compound & space group & system & measured & theory & volume [Å³/atom] \\
\hline
ordered Mg0.75Zn0.25O & Cmmm & +2.4% biaxial strain in the (001) plane & - & PBEsol & 9.8 \\
platinum nickel germanide (Pt4NiGe5) & P3m1 & - & - & PBE & 17.6 \\
NaCl-type YSe & - & - & volume 23.76 Å³/atom (diffraction) & WC & 23.1 \\
ZrSnSSe3 & P3m1 & - & - & PBE+D3(BJ) & 24.4 \\